Formula  Symmetry  Case  Theory  Remark  Result  measured
triclinic C$_{3}$H$_{6}$LiO$_{7}$P  P$\bar{1}$  -  r2SCAN+rVV10  -  mean on site force constant (Li) 79 N/m; mean on site force constant (H) 232 N/m; mean on site force constant (C) 843 N/m; mean on site force constant (P) 1056 N/m; mean on site force constant (O) 460 N/m  -
monoclinic BaSr$_{4}$O$_{5}$  C2/m  -  DFT-r2SCAN  -  static dielectric constant 21.4  -
Zr2Pt2AlBi  I-42d  -  DFT-r2SCAN  signs depend on the cell's orientation  electrons' part of the Pockels coefficient (r41) -1.19 pm/V; electrons' part of the Pockels coefficient (r63) -1.20 pm/V  -
LaGa3(BO3)4  R32  at 300 K  DFT-r2SCAN  -  median free path (heat carriers) 16 nm; median speed (heat carriers) 2.8 km/s; median lifetime (heat carriers) 5.2 ps  -
cubic CdZn$_{3}$S$_{4}$  P$\bar{4}$3m  at 300 K  DFT-r2SCAN  -  frequency below which heat is carried in 100 nm grains (50%) 58 cm-1; frequency below which heat is carried in 100 nm grains (90%) 138 cm-1  -
monoclinic SnTaF$_{7}$  P2$_{1}$/m  -  r2SCAN+rVV10  -  energy above hull 0.0 meV/atom; cohesive energy 5.18 eV/atom; density 6.06 g/cm³; formation energy with spin-orbit coupling -3.173 eV/atom  -
orthorhombic BaCaZnP$_{2}$  Cmc2$_{1}$  -  r2SCAN+rVV10  -  rms displacement at 298 K (Ba, a) 0.099 Å; rms displacement at 298 K (Ba, b) 0.114 Å; rms displacement at 298 K (Ba, c) 0.100 Å; rms displacement at 298 K (Ca, a) 0.097 Å; rms displacement at 298 K (Ca, b) 0.105 Å; rms displacement at 298 K (Ca, c) 0.119 Å  -
rhombohedral diantimony triselenide  -  mobile holes (h⁺)  r2SCAN + SOC  The undoped crystal's own electrons and holes change the coefficient by 10 μV/K or more up to 10¹⁸ per cm³ at 300 K, up to 10¹⁹ at 600 K and up to 10²⁰ at 900 K, and the second set's often at heavier doping and lower temperature too. Those values hang on the gap, and on giving electrons and holes the same relaxation time. r2SCAN usually makes a gap too narrow. HSE06 gives these bands a gap of 0.19 eV  Seebeck coefficient at 900 K (doping 1e+18 per cm³) 33 μV/K; Seebeck coefficient at 900 K (doping 1e+19 per cm³) 133 μV/K; Seebeck coefficient at 900 K (doping 1e+20 per cm³) 253 μV/K; Seebeck coefficient at 900 K (doping 1e+21 per cm³) 110 μV/K  -
Ba2TbNbO6  I4/m  -  DFT-r2SCAN  without LO-TO splitting  highest zone-center phonon 797 cm⁻¹  -
CdSiP2  I-42d  at 300 K  DFT-r2SCAN  -  lattice thermal conductivity (a) 13 W/(m K); lattice thermal conductivity (b) 13 W/(m K); lattice thermal conductivity (c) 12 W/(m K)  thermal conductivity = 13.6 W/(m K) (chalcopyrite, single crystal), thermal conductivity = 13.6 W/(m K) (295 K)
trigonal MgCdTe$_{2}$  P3m1  -  r2SCAN + SOC  -  undoped conductivity over relaxation time (a, 900 K) 0.00017 ×10¹⁸ per Ω m s; undoped conductivity over relaxation time (c, 900 K) 0.00012 ×10¹⁸ per Ω m s  -
monoclinic Ba(BrO$_{3}$)$_{2}$·H$_{2}$O  C2/c  mobile holes (h⁺)  r2SCAN + SOC  The holes are so heavy that they may hop rather than move in bands, which the calculation assumes  Seebeck coefficient at 900 K (doping 1e+18 per cm³) 827 μV/K; Seebeck coefficient at 900 K (doping 1e+19 per cm³) 629 μV/K; Seebeck coefficient at 900 K (doping 1e+20 per cm³) 430 μV/K; Seebeck coefficient at 900 K (doping 1e+21 per cm³) 230 μV/K  -
monoclinic MgSbF$_{5}$  P2$_{1}$/c  at 300 K  DFT-r2SCAN  -  lattice thermal conductivity within one 100 nm grain (a) 2.0 W/(m K); lattice thermal conductivity within one 100 nm grain (b) 1.6 W/(m K); lattice thermal conductivity within one 100 nm grain (c) 1.6 W/(m K)  -
tetragonal Sr$_{4}$SbPO  I4mm  -  r2SCAN+rVV10 and r2SCAN  -  largest longitudinal e 0.62 C/m²; largest longitudinal d 9.3 pC/N; largest shear d 9.6 pC/N; size of hydrostatic d 4.1 pC/N; largest longitudinal g 72.0 mV m/N; largest thickness coupling k2 3.7 %  -
PdB2O4  I-42d  -  r2SCAN + SOC  The undoped crystal's own electrons and holes change the coefficient by 10 μV/K or more up to 10¹⁹ per cm³ at 900 K, and the second set's often at heavier doping and lower temperature too. Those values hang on the gap, and on giving electrons and holes the same relaxation time. r2SCAN usually makes a gap too narrow. HSE06 gives these bands a gap of 2.92 eV  undoped Seebeck coefficient with scattering by density of states (600 K) -982 μV/K; undoped Seebeck coefficient with scattering by density of states (900 K) -665 μV/K  -
trigonal Pr$_{2}$O$_{2}$(CN$_{2}$)  P$\bar{3}$m1  -  DFT-r2SCAN  -  strongest infrared line 2101 cm-1; strongest infrared line's intensity 4262 km/mol; total infrared intensity 8301 km/mol; highest polar longitudinal frequency 2199 cm-1  -
rhombohedral Ag$_{3}$Sc$_{3}$ZrS$_{8}$  R$\bar{3}$m  mobile holes (h⁺)  r2SCAN + SOC  -  Seebeck coefficient at 600 K (doping 1e+18 per cm³) 711 μV/K; Seebeck coefficient at 600 K (doping 1e+19 per cm³) 513 μV/K; Seebeck coefficient at 600 K (doping 1e+20 per cm³) 314 μV/K; Seebeck coefficient at 600 K (doping 1e+21 per cm³) 122 μV/K  -
KCuZrS3  Cmcm  holes  HSE06 + SOC  -  Seebeck coefficient at 300 K (doping 1e+18 per cm³) 512 μV/K; Seebeck coefficient at 300 K (doping 1e+19 per cm³) 316 μV/K; Seebeck coefficient at 300 K (doping 1e+20 per cm³) 133 μV/K; Seebeck coefficient at 300 K (doping 1e+21 per cm³) 37 μV/K  -
orthorhombic SrBr$_{2}$·H$_{2}$O  Pnma  -  DFT-r2SCAN  -  mean on site force constant (Sr) 67 N/m; mean on site force constant (O) 582 N/m; mean on site force constant (H) 280 N/m; mean on site force constant (Br) 43 N/m  -
monoclinic CdZnS$_{2}$  Cm  at 300 K  DFT-r2SCAN  -  lattice thermal conductivity 9.1 W/(m K); isotopically pure lattice thermal conductivity 9.5 W/(m K); lattice thermal conductivity in 100 nm grains 4.2 W/(m K); lattice thermal diffusivity 5.4 mm²/s; isochoric heat capacity 1.70 MJ/(m³ K); heat capacity weighted anharmonic linewidth percent of frequency 1.3  -
orthorhombic CaYGa$_{3}$O$_{7}$  Cmm2  -  DFT-r2SCAN  -  refractive indices for light polarised (along a) 1.857; refractive indices for light polarised (along b) 1.824; refractive indices for light polarised (along c) 1.853  -
YPd2Si  Pnma  -  DFT-r2SCAN  -  plasma energy 2.4 eV; root mean square Fermi speed 0.34 ×10⁶ m/s; states of both spins at Fermi level 0.35 per eV per atom; electron phonon coupling lambda 0.34; transport electron phonon coupling 0.34; phonon energy below which half of the transport coupling lies 13 meV  -
ZnNiF6  R-3  -  DFT-HSE06  -  electronic permittivity 3.28; refractive index 1.81; birefringence 0.045; reflectance below the gap 0.083; electronic polarisability 9.12 Å³ per formula unit  -
orthorhombic Gd$_{2}$TiO$_{5}$  -  -  DFT-PBEsol  -  strongest infrared line 314 cm-1; strongest infrared line's intensity 1630 km/mol; total infrared intensity 8392 km/mol; highest polar longitudinal frequency 860 cm-1  -